When Al2CoCu (P4/mmm) is calculated with PBEsol, the crystal density is 6.034 g/cc, the mean NN distance is 2.482 angstrom, the lattice parameter a is 2.855 angstrom, the cell parameter along the c axis is 5.956 angstrom and the mean distance between the aluminum site and the 14 closest atoms is 2.675 angstrom.
When trigonal Hg4S2SeTe (P3m1, No. 156) (ε_biax = -3% in the (11-20) plane) is calculated with Stillinger-Weber (force field), the energy relative to the unstrained structure is 12.35 meV/atom and the average of the two in-plane principal stresses (tension taken as positive) is -2.387 GPa.
We ran PBE0@PBE on Ga6P3As2Sb (Cm) and found that its computed E_g (direct) is 1.692 eV.
When trigonal TaVC (P3m1, No. 156) is calculated with PET-OMat-S (machine-learned potential), the ΔE_f is -0.53 eV/atom.
We ran PBE+D3(BJ) on α-gallium(III) nitride (ε_biax = -1.5% in the (0001) plane) and found that its ⟨ε_∞⟩ is 5.862 and its mean long-wavelength refractive index is 2.421. In the lab, unstrained GaN (P63mc) shows an electronic permittivity of 5.35. In the lab, unstrained GaN (wurtzite, P63mc) shows a refractive index of 2.29 (at 1240 nm).
When rhombohedral K4BePAs (R3m, No. 160) ([1-100]–[0001] shear strain: +3.38%) is calculated with HSE06@PBE, the computed E_gap is 1.59 eV.
We ran PET-MAD-S 1.6 (machine-learned potential) on GeSiO4 (Cmmm) (+3% uniaxial strain along [010], other dimensions held) and found that its energy relative to the unstrained structure is 11.98 meV/atom and its stress along the uniaxial loading direction (positive for tension) is 14.14 GPa.
When cubic Sr2ZnMoO6 (ε_[001] = -2%, uniaxial) is calculated with HSE03, the computed E_gap is 3.06 eV. When unstrained Sr2ZnMoO6 (I4/m) is measured, the band gap is 2.7 eV (powder, diffuse reflectance).